Task: estimate the hybrid DFT (HSE06) result for BaPtZnIn (R3m, No. 160) (+1.5% axial strain in the [0001] direction).
Answer: average volume per atom 27.1 Å^3/atom

Q: What does DFT (r2SCAN) give for La5LiS8 (I-4, No. 82)?
A: The average volume per atom is 23.7 Å^3/atom.

Task: estimate the DFT-PBEsol result for NaAg2InCl6 (R3, No. 146).
Answer: average volume per atom 23.7 Å^3/atom

Q: What does PET-OMat-S (machine-learned potential) give for Ga2SnTe (I-42d, No. 122)?
A: The average volume per atom is 31.4 Å^3/atom.

Q: What does DFT-PBEsol give for Na3BiSe4 (Cmmm, No. 65)?
A: The average volume per atom is 25.0 Å^3/atom.

Q: What does DFT (r2SCAN) give for FeRuSi2 (P4/mmm)?
A: The average volume per atom is 11.4 Å^3/atom.

Task: estimate the hybrid DFT (HSE06) result for ordered Zn0.75Cd0.25S (Pm-3m, No. 221).
Answer: average volume per atom 17.5 Å^3/atom

Task: estimate the PET-OMat-S (machine-learned potential) result for ZnO (zinc oxide) (F-43m, No. 216) (+3% axial strain in the [001] direction).
Answer: average volume per atom 12.5 Å^3/atom
Measurements on unstrained ZnO (P63mc) find a volume of 11.90 Å³/atom (293 K, diffraction).

Task: estimate the r2SCAN+D3(BJ) result for ZrTiZn4 (Pmmm).
Answer: average volume per atom 15.6 Å^3/atom

Task: estimate the MS1 result for ScPdPtZn (F-43m, No. 216).
Answer: average volume per atom 15.7 Å^3/atom

Task: estimate the r2SCAN+SOC result for ZrGe2 (zirconium digermanide) (P6222, No. 180).
Answer: average volume per atom 18.1 Å^3/atom
In the lab, ZrGe2 (Cmcm) shows a volume of 17.78 Å³/atom (diffraction).

Q: What does r2SCAN+D3(BJ) give for Hf2SnS2Se4 (P3m1, No. 156) (-3% (0001) biaxial strain)?
A: The average volume per atom is 23.4 Å^3/atom.

Q: What does MACE-MPA-0+D3(BJ) (machine-learned potential) give for Ag2InAlS2Se2 (C2)?
A: The average volume per atom is 24.2 Å^3/atom.

Q: What does DFT-PBEsol give for AlNiCu (Imma, No. 74)?
A: The average volume per atom is 12.2 Å^3/atom.

Q: What does PET-OMAD-S+D3(BJ) (machine-learned potential) give for BeTe (F-43m) (+1.5% biaxial strain in the (111) plane)?
A: The average volume per atom is 21.8 Å^3/atom.

Task: estimate the rev-vdW-DF2 result for GaAs (gallium arsenide) (P4/nmm, No. 129).
Answer: average volume per atom 21.3 Å^3/atom
When GaAs (F-43m) is measured, the volume is 22.59 Å³/atom (diffraction).

Task: estimate the SG4 result for ordered In0.25Al0.75P0.5Sb0.5 (C2, No. 5).
Answer: average volume per atom 25.4 Å^3/atom

Q: What does hybrid DFT (HSE06) give for InAg (P63/mmc, No. 194)?
A: The average volume per atom is 23.2 Å^3/atom.

Task: estimate the hybrid DFT (HSE06) result for In2Y6Ga3Si (I4mm, No. 107).
Answer: average volume per atom 23.8 Å^3/atom

Q: What does TM give for BaMg3C4N8 (R-3m, No. 166)?
A: The average volume per atom is 12.8 Å^3/atom.

Task: estimate the hybrid DFT (HSE06) result for Tl4SbBi3 (P-43m).
Answer: average volume per atom 39.9 Å^3/atom

Task: estimate the vdW-DF-cx result for CaLaPt (Cmcm, No. 63).
Answer: average volume per atom 30.0 Å^3/atom

Task: estimate the hybrid DFT (HSE06) result for Cd5HgS2Te4 (P3m1).
Answer: average volume per atom 31.9 Å^3/atom

Task: estimate the DFT-PBEsol result for MgZn4HgSe4Te2 (Cm, No. 8).
Answer: average volume per atom 25.8 Å^3/atom